## trigonal Ca2AsCl [P3m1]
DFT-LDA results
volume: 28.2 Å³ per atom

## ScAlB2N4 [P3m1]
DFT (PBEsol) results
lowest optical phonon at the zone centre (negative if imaginary): -46.83 cm⁻¹
mean electronic relative permittivity: 6.491
long-wavelength refractive index (mean over directions): 2.548

## Li2HOI [Pnma]
DFT (PBE) results
remark: doubtful
hole mass (harmonic mean over directions): 2.235 m_e

## CdSnCu2Se4 [C2]
PBE+D3(BJ) results
density: 6.953 g/cm³
mean distance to the nearest neighbour: 2.566 Å
lattice constant a: 7.768 Å
lattice constant b: 7.772 Å
lattice constant c: 6.597 Å
β of the conventional cell: 126.0 °
observed: CdSnCu2Se4 (tetragonal, I-42m): density = 5.75 g/cm³ (experimental density)

## tetragonal PbMnSe2 [I41/amd]
DFT (PBE) results
magnetic moment: 0.00 μB per atom

## SnSiC2 [R3m]
DFT (PBEsol) results
formation energy: 0.39 eV per atom

## orthorhombic Li5PS4Cl2 [Amm2], +1.5% uniaxial strain along [010]
r2SCAN meta-GGA results
lattice constant a: 7.149 Å
lattice constant b: 10.52 Å
lattice constant c: 5.908 Å
density: 1.979 g/cm³
mean distance to the nearest neighbour: 2.220 Å
shortest distance from Li to its first shell of neighbours: 2.308 Å

## rhombohedral InBNAs [R3m]
PBE+D3(BJ) results
volume: 15.1 Å³ per atom

## rhombohedral KScO2 [R-3m], +1.5% uniaxial strain along [1-100]
DFT (PBEsol) results
lowest optical phonon at the zone centre (negative if imaginary): 124.9 cm⁻¹

## rhombohedral NiPt [R-3m]
PW91 results
density of states within about 0.2 eV of the Fermi level: 1.406 states/eV per atom
mean Fermi velocity: 3.427 10⁵ m/s
spin polarisation near the Fermi level: -63.20 %
largest spin moment on one atom: 0.791 μB
observed: Ni0.5Pt0.5 (alloy, Fm-3m): ordered moment = 0.28 μB (for Ni, magnetic diffuse neutron scattering)

## orthorhombic Ni2GeSi [Pmc21]
r2SCAN meta-GGA results
volume: 12.6 Å³ per atom

## TiFe3O6 [R3], +2% biaxial strain in the (0001) plane
PBE+U results
largest spin moment on one atom: 4.225 μB

## spinel magnesium indate
rVV10 results
volume: 13.3 Å³ per atom

## HfSTe, 2D form, +0.5% biaxial strain in its plane
DFT (PBEsol) results
work function: 4.73 eV

## alpha-elemental tin
rev-vdW-DF2 results
volume: 36.1 Å³ per atom
observed: volume = 34.19 Å³/atom (diffraction)

## γ-CuTi-type ZrAg, -0.5% biaxial strain in the (100) plane
DFT (PBEsol) results
volume: 19.3 Å³ per atom
observed: unstrained ZrAg (P4/nmm): volume = 19.85 Å³/atom (diffraction)

## orthorhombic TiVO4 [Cmmm], +1.6% biaxial strain in the (100) plane, other dimensions held
DFT (PBEsol) results
magnetic moment: 0.17 μB per atom

## rhombohedral cadmium tin diarsenide [R-3m]
revPBE results
volume: 24.4 Å³ per atom

## cubic lead metastannate [Pm-3m], on the lattice of BaSnO3
DFT (PBE) results
remark: without LO-TO splitting
highest zone-center phonon: 572 cm⁻¹

## nickeline (nickel monoarsenide) [P63/mmc], +2% biaxial strain in the (10-10) plane
DFT (PBE) results
volume: 14.9 Å³ per atom
observed: unstrained NiAs (P63/mmc): volume = 14.07 Å³/atom (diffraction)

## pyrite-type RuS2 [Pa-3], +0.75% biaxial strain in the (001) plane
DFT (PBEsol) results
energy relative to the unstrained cell: 2.439 meV/atom
mean in-plane stress, positive in tension: 3.620 GPa

## tetragonal La2PdCuSb4 [P-4m2], +3% biaxial strain in the (001) plane
DFT (PBEsol) results
strain normal to the (001) plane: -3.143 %

## cubic barium tin oxide, +2% biaxial strain in the (111) plane
r2SCAN+D3(BJ) results
volume: 14.5 Å³ per atom
observed: unstrained BaSnO3 (Pm-3m): volume = 13.87 Å³/atom (diffraction)

## orthorhombic Fe5Co6Pt [Pmmm], +5.4% shear strain between [100] and [001]
EAM (force field) results
energy relative to the unstrained cell: 13.55 meV/atom
shear stress: 7.064 GPa